With r²SCAN, we obtain for the Nb-Fe compound Nb₄Fe₃ in P6/mmm a mean atomic volume of 15 Å³/atom.

With GGA-PBE, we obtain for the Ni-Pd-Pt compound NiPd₂Pt in I4/mmm a mean atomic volume of 14 Å³/atom.

With r²SCAN, we obtain for the actinium manganese oxide AcMnO₃ in Pm-3m a mean atomic volume of 12 Å³/atom.

Calculations on Y₂O₂BrCl in R3m with r²SCAN yield a mean atomic volume of 21 Å³/atom.

With r²SCAN, we obtain for the Sc-Ni-Ga compound ScNiGa in P6₃/mmc a mean atomic volume of 16 Å³/atom.

With r²SCAN, we obtain for Cu3ScS3 in P-31c a mean atomic volume of 16 Å³/atom.

Calculations on the lanthanum chromium technetium oxide La₅Cr₃Tc₃O₁₈ in P3 with r²SCAN yield a mean atomic volume of 12 Å³/atom.

With r²SCAN, we obtain for ZnIBr in I-42d a mean atomic volume of 65 Å³/atom.

Experimentally, K2SiF6 (P63mc) has a volume of 14.16 Å³/atom (diffraction). Calculations on demartinite (potassium hexafluorosilicate) with HSE yield a mean atomic volume of 15 Å³/atom.

Calculations on the barium gallium germanide BaGa₂Ge₂ in P-3m1 with r²SCAN yield a mean atomic volume of 25 Å³/atom.

Calculations on Y3Pt4Al7 in Immm with GGA-PBE yield a mean atomic volume of 19 Å³/atom.

With r²SCAN, we obtain for Sr6Ac2O9 in P-31m a mean atomic volume of 19 Å³/atom.